Calculated properties

compound, space group, system, method, volume [Å³/atom], measured
Pt₃IrSi₄, "Pm, No. 6", (001) in-plane biaxial strain of -1.5%, PBE, 15, -
Al₇CCl₁₂, "R3̄, No. 148", -, PET-MAD-S 1.6 (machine-learned potential), 21, -
niobium(III) nitride, "P6₃mc, No. 186", -, LDA, 13, NbN (Fm-3m): volume = 10.57 Å³/atom (diffraction)
AlInHg, "F4̄3m, No. 216", -, PBEsol, 24, -
ordered Co₂Si₀.₅Ge₀.₅, "P6̄m2, No. 187", -, PBE, 11, -
CuAu-ordered GaInSb2, P-4m2, -, PET-OMAD-S (machine-learned potential), 32, -
HgZnSSe, "R3m, No. 160", under uniaxial strain of +2% in the [112̄0] direction, PBEsol, 24, -
chromium gallium carbide MAX phase, -, -, MACE-MPA-0 (machine-learned potential), 11, -
cobalt(II) tantalate, "C2/m, No. 12", (001) in-plane biaxial strain of -2.4%, CHGNet 0.3.0 (machine-learned potential), 12, unstrained CoTa2O6 (P42/mnm): volume = 11.43 Å³/atom (diffraction)
Ag3In, P-3m1, +1.2% biaxial strain in the (0001) plane, LDA, 18, unstrained Ag3In (Pm-3m): volume = 17.79 Å³/atom (diffraction)
GeSSe, P3m1, -, optB88-vdW, 22, -
Bi2O2Se, I4/mmm, -0.8% uniaxial strain along [001], PET-OMat-S+D3(BJ) (machine-learned potential), 18, unstrained Bi2O2Se (I4/mmm): volume = 18.49 Å³/atom (diffraction)
chalcopyrite copper indium selenide, "I4̄2d, No. 122", under uniaxial strain of +0.8% in the [110] direction, PET-OMat-S (machine-learned potential), 25, unstrained CuInSe2 (I-42d): volume = 24.24 Å³/atom (diffraction)
CoNiSi, "F4̄3m, No. 216", -, MS2, 12, -
wurtzite mercury(II) sulfide, "P6₃mc, No. 186", under uniaxial strain of -2.4% in the [112̄0] direction, BLYP, 29, unstrained HgS (F-43m): volume = 25.05 Å³/atom (diffraction)
NiAsSe, Immm, -, vdW-DF-C09, 18, NiAsSe (P213): volume = 16.66 Å³/atom (diffraction)